Computed values

## α-quartz germanium oxide (0001) surface, film thickness 5.7 Å
PBEsol results
surface energy per unit area: 1.7 J/m2

## TiSiO₄ (titanium orthosilicate) (space group P2), silicon-site aluminum (site 2 of 2), 1-in-6 replacement
PBEsol results
total magnetic moment per cell: 1 Bohr magnetons
largest on-site spin moment: 0.125 Bohr magnetons

## Cs2S3 (space group Cmc21)
r2SCAN results
average volume per atom: 35 A^3/atom
experiment: volume = 34.21 Å³/atom (diffraction)

## rhombohedral Bi (space group R-3m)
SevenNet-0 (machine-learned potential) results
average volume per atom: 36 A^3/atom
experiment: volume = 35.39 Å³/atom (diffraction)